[PBE] Sn₂Cd₂STe₃ (Pmmm): mean atomic volume = 29.1 Å³/atom
[SevenNet-l3i5 (machine-learned potential)] CoMn₂O₃ (P3̄m1): mean atomic volume = 10.9 Å³/atom
[MACE-MPA-0 (machine-learned potential)] rhombohedral perovskite NbKO₃, relaxed from the Cc phase: mean atomic volume = 13.7 Å³/atom; vs experiment: NbKO3 (P4mm): volume 12.98 Å³/atom (diffraction)
[PBE] LiNa₂F₃ (P3̄m1), (0001) in-plane biaxial strain of +2% (remark: doubtful): lowest ω_opt(Γ) (< 0 if imaginary) = 70.68 cm-1
[r2SCAN] YSc2AlN4 (I4/mmm): length of lattice vector a = 4.600 Å, lattice parameter c = 8.810 Å, mass per unit volume = 4.665 g/cm^3, average nearest-neighbor distance ⟨dNN⟩ = 2.145 Å
[HSE06@PBE] InAl2PAs2 (Imm2): calculated lowest direct bandgap = 2.066 eV
[PBEsol] Al₂In₃As₄Sb (Cm): length of lattice vector a = 22.03 Å, b-axis length = 4.256 Å, lattice parameter c = 6.010 Å, mass per unit volume = 5.019 g/cm^3, average nearest-neighbor distance ⟨dNN⟩ = 2.542 Å, lattice parameter β (conventional cell) = 105.6 degrees
[PBE+D3(BJ)] Ga₄Te₂SeS (P3m1) (remark: doubtful: the gap is so narrow that the bands may be inverted): hole effective mass (harmonic mean over directions) = 0.258 m_e
[PET-MAD-S 1.6 (machine-learned potential)] B₂AsSb (R3m): enthalpy of formation = 0.16 eV per atom
[MACE-MPA-0 (machine-learned potential)] RuHfSr₂O₆ (I4/m) (remark: without LO-TO splitting): maximum zone-center phonon frequency (no LO-TO splitting) = 730 cm-1
[PBEsol+D3] Si2N2O (Cmc21), +2% uniaxial strain along [001], other dimensions held: calculated energy band gap = 4.85 eV
[SevenNet-l3i5 (machine-learned potential)] NiPtHf₂Si₄ (Pm): VRH shear modulus G = 35.17 GPa, modulus of elasticity (Hill average) = 94.51 GPa, Poisson's ratio (Voigt–Reuss–Hill average) = 0.344, vL (polycrystal) = 4.004 km s⁻¹, S-wave velocity of the polycrystalline material = 1.954 km s⁻¹, elastic-constant Debye temperature TD = 257.8 K
[PBE] Zn₂SnMgO₄ (P4̄2m): length of lattice vector a = 4.858 Å, lattice parameter c = 4.751 Å, mass per unit volume = 5.003 g/cm^3, average nearest-neighbor distance ⟨dNN⟩ = 2.058 Å, shortest Mg–X distance (X in the first shell) = 2.024 Å, d_max from Mg to its first coordination shell = 2.024 Å
[PBEsol] CaF2-type NiSi₂, [001] axis strained uniaxially by +1.5%: mean atomic volume = 13.1 Å³/atom; vs experiment: unstrained NiSi2 (Fm-3m): volume 13.17 Å³/atom (diffraction)
[PET-MAD-S 1.6 (machine-learned potential)] NbMo5 (Cmmm), +1% biaxial strain in the (001) plane: mean atomic volume = 16.3 Å³/atom
[PBEsol] ZnV2O6 (C2): mean atomic volume = 13.1 Å³/atom; vs experiment: volume 11.07 Å³/atom (diffraction)
[MACE-MPA-0 (machine-learned potential)] Nb₂TaCN₂ (P3m1): enthalpy of formation = -0.76 eV per atom
[SevenNet-l3i5+D3(BJ) (machine-learned potential)] CsCl-type RbI: mean atomic volume = 42.2 Å³/atom; vs experiment: RbI (Fm-3m): volume 49.21 Å³/atom (diffraction)
[PBE+D3(BJ)] rock-salt NaCl: static dielectric constant = 5.6; vs experiment: static permittivity 5.62 (static)
[PBEsol] Al₂GaInO₆ (R3), +3% strain along [112̄0], no Poisson relaxation: elastic strain energy = 9.769 meV/atom, axial stress under uniaxial loading (tensile positive) = 10.94 GPa
[PBEsol] Hf₂CN (R3̄m): average DOS within approximately ±0.2 eV of the Fermi level = 0.220 states/eV per atom, Fermi velocity averaged over the Fermi surface = 9.104 10⁵ m/s
[PET-MAD-S 1.6 (machine-learned potential)] ordered InP₀.₆As₀.₄ (R3m), under 3 GPa pressure: mean atomic volume = 25.6 Å³/atom
[HSEsol] Zr₂GeO₆ (P3̄m1): calculated energy band gap = 3.60 eV
[MACE-MPA-0 (machine-learned potential)] WMoAl10 (P312) (remark: without LO-TO splitting): maximum zone-center phonon frequency (no LO-TO splitting) = 325 cm-1